## SnLi₂K₂Te₄, (110) slab, roughly 9 angstroms thick, using the ordered phase's crystallographic axes
PBEsol results
ionization potential: 5.57 eV

## PdCo₄Se₈ (I4̄m2), neutral Se vacancy (4-fold site), 26-atom cell, chemical potentials of the pure elements
PBEsol results
defect formation energy: 2.34 eV

## Ge₁₀Si₅C (P1), neutral Ge vacancy (site 10 of 10), 32-atom cell, chemical potentials of the pure elements
PBEsol results
remark: doubtful: it relaxed to a cell whose proportions differ from the given one's by over 8%
defect formation energy: 2.23 eV

## SnGa₄Pd₃Ba₂ (C222), substitutional La impurity at the Ba site, 1 in every 6 substituted
r2SCAN results
substitution energy: -0.73 eV

## Pd₂Pt₇ (0001) surface (P3̄1m), 6.8 Å thick film
r2SCAN results
mean distance to the nearest neighbour: 2.764 Å
distance between the film's outermost nuclei: 4.555 Å
shortest distance between two atoms: 2.758 Å

## VB2F8 (C2/m), neutral F interstitial, 33-atom cell, from the pure elements
r2SCAN+D3(BJ) results
defect formation energy: -2.50 eV

## TaCr2 (Fd-3m), Na substituting for Cr, 1 in 16
r2SCAN results
lattice constant a: 6.933 Å
mean distance from the doped site to its 6 nearest neighbours: 2.554 Å
change in volume per atom: 1.707 %

## rutile germanium oxide (P4₂/mnm)
HSE06+BSE results
reflectance at 589 nm: 10.99 %
refractive index at 589 nm: 1.992
expt.: refractive index 2.05 (tetragonal, rutile)

## Pt₃Cs₂Se₄ (Fmmm), substitutional Br impurity at the Se site, 1 in every 16 substituted
r2SCAN results
substitution energy: 1.21 eV

## CoPS (Pmn21), neutral S-on-P antisite, 24-atom cell, from the pure elements
r2SCAN+rVV10 results
defect formation energy: 0.68 eV

## L12 Pt₃Ti, substitutional Sn impurity at the Ti site, dopant: Sn, 12.5%
MVS results
density of states within about 0.4 eV of the Fermi level: 0.644 states/eV per atom

## CrAgTe₂ (101̄0) surface (R3̄m), 5.7 Å thick film
r2SCAN results
work function: 5.07 eV

## ordered In₀.₈Al₀.₂P (100) surface (I4̄m2), 8.2 Å thick film
HSEsol results
electron affinity: 3.84 eV

## CoIr₂Mo (Cmcm), substitutional Ni impurity at the Co site, 1 in every 8 substituted
HSE06 results
density of states within about 0.4 eV of the Fermi level: 0.614 states/eV per atom

## Ga₆PAs₅ (P4̄m2), neutral antisite P on the As sublattice (site 2 of 3), 24 atoms per supercell
HSE06 results
theoretical widest gap near the Fermi level: 1.612 eV
theoretical gap between filled and empty levels: 1.612 eV

## Ag₄HfSc₅ (P4/mmm)
r2SCAN results
lattice constant a: 3.341 Å
lattice constant c: 18.43 Å
density: 6.738 g/cm³
mean distance to the nearest neighbour: 2.974 Å
mean distance from Hf to its 12 nearest neighbours: 3.232 Å

## plutonium (Pu) (Fddd), (001)-oriented surface, 10.5 Å thick film
PBEsol+SOC results
work function: 3.72 eV

## Pt, (10-10) film, about 10 Å thick, with Ag for the outermost Pt
WC results
density of states within about 0.2 eV of the Fermi level: 0.774 states/eV per atom

## Ti3WAl2C2 (P3m1), Ag substituting for Ti (site 2 of 3), 1 in 12
HSE06 results
substitution energy: 4.39 eV

## GaRhSe₃, substitutional Zn impurity at the Ga site in a sheet, 1 in every 4 substituted
HSE06 results
substitution energy: 1.06 eV

## ordered Cd₀.₂₅Zn₀.₇₅S (Pmn2₁)
HSE06 results
theoretical band gap: 2.90 eV
expt.: Cd0.25Zn0.75S (alloy, P63mc): band gap 3.2 eV (film, optical absorption)

## Mo₂WO₈ (P3̄m1), isolated sheet, N = 2 layers
r2SCAN results
density of states within about 0.2 eV of the Fermi level: 0.253 states/eV per atom

## thallium(I) triiodide (TlI₃) (Pnma), (010)-oriented surface, 6.2 Å thick film
HSE06 results
theoretical band gap: 2.78 eV

## BiPtBa (112̄0) surface (P6₃/mmc), 9.4 Å thick film
v2-sregTM results
work function: 3.59 eV